Computed values

Task: estimate the harmonic phonons (r2SCAN, with PBEsol+U's Born charges) result for F4Mn3O2 (P42/mnm).
Answer: lowest Γ-point optical phonon frequency (r2SCAN, negative if imaginary) 70 1/cm, r2SCAN frequency of the highest-lying Γ phonon before the LO-TO correction 679 1/cm, ω_min at cell-doubling q-points (r2SCAN, negative if imaginary) 56 1/cm, r2SCAN most negative phonon frequency (0 if no imaginary modes) 0 1/cm, highest phonon frequency calculated with r2SCAN 689 1/cm and average phonon frequency (r2SCAN) 307 1/cm

Q: What does DFT-r2SCAN give for As2CaGa2 (P2/m)?
A: The aa component of the lattice thermal conductivity tensor at 300 K (BTE with r2SCAN force constants) is 3.96 W m-1 K-1, the lattice thermal cond. κ_latt ∥ b (T = 300 K, r2SCAN, Boltzmann eq.) is 5.78 W m-1 K-1, the lattice thermal conductivity along the c axis at 300 K (BTE, r2SCAN) is 3.74 W m-1 K-1, the cutoff MFP giving half of the total lattice thermal conductivity at 300 K by the BTE with the r2SCAN meta-GGA is 37.1 nm, the r2SCAN-BTE orientationally averaged lattice thermal conductivity at 300 K in the isotopically pure limit is 4.56 W m-1 K-1 and the 4ph scattering rate Γ_4ph normalised by the total rate for heat-carrying modes at 300 K (BTE with r2SCAN force constants) is 5.3 %.

Task: estimate the r2SCAN+rVV10 result for CdRbTbTe3 (Cmcm).
Answer: G 14 GPa and tensile modulus 34 GPa

Task: estimate the r2SCAN+U result for CuNiV4O12 (C2).
Answer: G 35 GPa and tensile modulus 90 GPa

Q: What does DFT-r2SCAN give for Er2Si2O7 (P21/c)?
A: The crystal density is 6.03 g/cm3 and the signed distance to the hull of all other phases (positive above) is -23 meV/atom.
In experiments on it, the density is 5.85 g/cm³ (directly measured density).

Q: What does DFT-r2SCAN give for calcite BLuO3 (R-3c)?
A: The volume is 11.3 Å^3/atom.
Experiment gives it a volume of 11.31 Å³/atom (diffraction).

Task: estimate the DFT-r2SCAN result for CrLa2O6 (C2/c).
Answer: formation energy per atom -3.04 eV/atom

Task: estimate the r2SCAN, with independent particles result for Pr3Rh2Sn7 (Cmmm).
Answer: 193 nm k value of the film 2.29 and 193 nm refractive index (RI) of the film 1.20

Task: estimate the r2SCAN, from the Fermi surface result for Cu2SnY2 (P4/mbm).
Answer: mean intraband plasma frequency 3.93 eV

Q: What does DFT-r2SCAN give for Ge4Pd4Pr3 (Immm)?
A: The volume is 20.9 Å^3/atom.

Q: What does r2SCAN+rVV10 give for the (110) surface of Pb2SnO4 (P42/mbc)?
A: The ionization potential (IP) is 5.01 eV.

Task: estimate the DFT-r2SCAN result for AuPt3 (Pm-3m).
Answer: magnetic moment per atom 0.00 Bohr magnetons per atom

Task: estimate the DFT-r2SCAN result for Hf3MoZn2 (P-3m1).
Answer: bulk modulus K 136 GPa

Task: estimate the r2SCAN+rVV10 result for the (001) surface of Cu2HgSe3SnTe (Cm).
Answer: E_surf 0.41 J/m²

Task: estimate the r2SCAN+D4 result for As2GeTe4 (R-3m).
Answer: bulk modulus K 37 GPa

Q: What does DFT-r2SCAN give for the (111) surface of Zr2N (P42/mnm)?
A: The WF is 3.87 eV.

Task: estimate the DFT-r2SCAN result for Sm2Ti2O7 (Fd-3m) (remark: without LO-TO splitting).
Answer: ω_max(Γ) 757 1/cm

Task: estimate the DFT-r2SCAN result for InNa6Sn2 (R-3m).
Answer: crystal density 3.05 g/cm3, signed distance to the hull of all other phases (positive above) 21 meV/atom, E_coh 1.93 eV/atom and electronic DOS g(EF) 0.34 per eV per atom

Task: estimate the the Boltzmann equation for a metal (on r2SCAN's electron-phonon coupling, with PBEsol's spin-orbit correction) result for Hg3Sn3Th2 (Pmmm).
Answer: conduction-electron mean free path at 300 K calculated with r2SCAN plus any correction for spin-orbit interaction 5.1 nm, resistivity due to phonon scattering at 300 K, calculated with the r2SCAN functional and any correction for spin-orbit interaction 35.14 μΩ-cm, ρ(300 K) for 8 nm × 8 nm wire (r2SCAN, SOC-corrected where applicable) 48.4 μΩ-cm, Drude transport lifetime τtr at T = 300 K 6.25 fs, ρ_max/ρ_min over directions (r2SCAN, SOC-corrected where applicable) 1.20 and electrical resistivity due to phonon scattering at 300 K in the direction of highest conductivity (r²SCAN plus any spin-orbit coupling correction) 32.62 μΩ-cm

Task: estimate the DFT-r2SCAN result for K3SSe2 (P-62m).
Answer: maximum eigenvalue of the hole effective-mass tensor 3.64 m_0, vertical energy spacing from the valence band edge to the next band below 0.00 eV, minimum energy spacing between the highest and second-highest valence bands near the band edge 0.00 eV and splitting between the spin-up and spin-down valence band maxima 0.00 eV

Task: estimate the r2SCAN+U+rVV10 result for Cl8Fe2Mn (C2/m).
Answer: formation energy per atom -1.17 eV/atom

Q: What does r2SCAN with independent particles and G0W0's gap, where absorption reaches 1 per μm give for AlIn2N3 (Cmc21) (gap: G0W0, wavelength: 589, thickness: 500)?
A: The photon energy at which the absorption coefficient reaches 1 μm⁻¹ is 2.28 eV.

Task: estimate the DFT-r2SCAN result for K2Ca2Si2O7 (P63/mmc).
Answer: formation energy per atom -2.89 eV/atom

Q: What does HSE06, with r2SCAN's spin-orbit correction give for AgAlTe2 (I-42d)?
A: The calculated bandgap of the photodiode absorber is 1.96 eV.

Task: estimate the DFT-r2SCAN result for MgZn3O4 (Cm).
Answer: optical permittivity ε_opt 3.81, frequency of the softest optical mode at the Brillouin-zone center 102 1/cm and top of the phonon spectrum at Γ with the LO–TO correction applied 632 1/cm

Q: What does r2SCAN0 give for GaO3Sc (C2/m)?
A: The calculated bandgap is 6.60 eV.

Q: What does DFT-r2SCAN give for the (100) surface of Ba2Ga7Pd (P-4m2)?
A: The E_surf is 0.77 J/m².

Q: What does Boltzmann equation in r2SCAN+rVV10 give for Ba3Hf2O7 (I4/mmm)?
A: The off-diagonal share of the lattice thermal conductivity at 300 K from r2SCAN Boltzmann transport is 9.34 %, the lattice thermal conductivity anisotropy ratio κ_max/κ_min at 300 K (BTE, r2SCAN) is 1.89, the minimum principal component of κph(300 K) from the BTE at the r²SCAN level is 2.75 W m-1 K-1, the average phonon linewidth-to-frequency ratio at 300 K from the Boltzmann transport equation with r2SCAN is 2.72 % and the mean phonon thermal conductivity κph at 300 K calculated using r2SCAN with van der Waals corrections is 4.39 W m-1 K-1.

Q: What does DFT-r2SCAN give for CaCu2O2 (Pnma)?
A: The calculated bandgap is 1.74 eV.

Q: What does r2SCAN, of the electrons alone, at long wavelengths give for Ba2O7Ta2 (Cmcm)?
A: The birefringence δ is 0.117 and the optical refractive index is 2.078.

Q: What does HSE06+D3 give for Sb2Se3 (Pnma)?
A: The calculated bandgap is 1.36 eV.
As measured, it has a band gap of 1.2 eV (orthorhombic, 0 K, approximate).

Task: estimate the Boltzmann equation in r2SCAN, with S's mass set to 79 result for CdCu2SSe3Sn (Cm) (temperature: 300, mass of: S, mass: 79.0) (remark: without scattering by electrons).
Answer: κl,avg (300 K, BTE, r2SCAN, mass of one element modified) 4.65 W m-1 K-1, largest eigenvalue of κ_lat (r2SCAN, phonon BTE, T = 300 K, one element's mass altered) 5.14 W m-1 K-1, κ_lat along the lowest-conductivity axis (T = 300 K, BTE, r²SCAN, mass of one atomic species changed) 4.18 W m-1 K-1, ratio of maximum to minimum directional lattice thermal conductivity at 300 K from the Boltzmann transport equation with r2SCAN and an altered atomic mass for one element 1.23, isotopically pure average lattice thermal conductivity at 300 K (r2SCAN, BTE, one element's mass changed) 4.68 W m-1 K-1 and κph,a (300 K, r2SCAN BTE, modified mass for one atomic species) 5.14 W m-1 K-1